Computed values

At the r²SCAN+rVV10 level, Sr2Zn2In2Cd3Ga [C2] shows a volume of 24.0 Å3/atom. According to PET-MAD-S 1.6 (machine-learned potential), MgZn₂Te₃ [#156] has a volume of 30.1 Å3/atom. According to PBEsol, KNa₂Au₃C₆ [#12] has a volume of 19.8 Å3/atom. According to PBEsol, TaPt₂ [#139] has a volume of 15.9 Å3/atom. When TaPt2 (Cmcm) is measured, the volume is 15.90 Å³/atom (diffraction). At the PBEsol level, TiPtPdZn [I-4m2] shows a volume of 14.3 Å3/atom. According to PET-OMat-S (machine-learned potential), ScCo₂Al [#225] has a volume of 13.3 Å3/atom. According to r²SCAN+rVV10, 2H-VTe2 [P63/mmc] has a volume of 26.2 Å3/atom. Measurements on VTe2 (C2/m) find a volume of 24.47 Å³/atom (diffraction). According to PET-OMat-S (machine-learned potential), Ti₄AuZn [#123] has a volume of 16.7 Å3/atom. According to HSE06, Nb2WTiC4 [Cm] has a volume of 10.9 Å3/atom. At the r2SCAN level, zirconium carbosulfide MAX phase shows a volume of 15.5 Å3/atom. In the lab, it shows a volume of 15.12 Å³/atom (diffraction). At the PBEsol level, BaMgZn₂ [#38] shows a volume of 26.4 Å3/atom. At the HSE06 level, CdZn₄S₃Te₂ [#160] (at 2 GPa) shows a volume of 23.8 Å3/atom. According to PET-MAD-S 1.6 (machine-learned potential), Ga₃AlBAs₅ [#44] has a volume of 20.8 Å3/atom. At the r2SCAN level, LuInF₄ [#15] shows a volume of 17.8 Å3/atom. At the PBEsol level, 2H-barium nickelate [#194] shows a volume of 12.9 Å3/atom. In the lab, BaNiO3 (P63/mmc) shows a volume of 13.20 Å³/atom (diffraction). According to vdW-DF3-opt2, Sr₂SeBr₂ [#12] has a volume of 33.7 Å3/atom.